PBE+U run on In3Mn3V2O14 in P31m, #157 finished: length of lattice vector a = 9.520 Å, cell parameter along the c axis = 3.973 Å
DFT-PBEsol run on K2HgO2 in I4/mmm, #139, +0.5% [110] uniaxial strain finished: length of lattice vector a = 3.901 Å, cell parameter along the c axis = 13.93 Å, crystal density = 4.869 g/cm³, nearest-neighbor distance averaged over all atoms = 2.238 Å, shortest O–neighbor distance in the first coordination shell = 1.980 Å, maximum first-shell bond length around oxygen = 1.980 Å [lab value: unstrained K2HgO2 (I4/mmm): a = 3.92, c = 13.974 Å (diffraction)]